Calculations on rhombohedral ZnSnPb5Se7 (No. 160) (uniaxial [0001] strain of -1%) with GFN1-xTB (tight binding) yield a volume of 25 Å³/atom.
Calculations on rhombohedral Ag3Mg4Ge (No. 166) with rMS-RPBEl yield a volume of 19 Å³/atom.
With PET-MAD-S 1.6 (machine-learned potential), we obtain for Tl2TaSCl5 (I4mm) a volume of 27 Å³/atom.
Calculations on tetragonal Sn3U (No. 123) with MACE-MPA-0 (machine-learned potential) yield a volume of 25 Å³/atom. In the lab, Sn3U (Pm-3m) shows a volume of 24.38 Å³/atom (diffraction).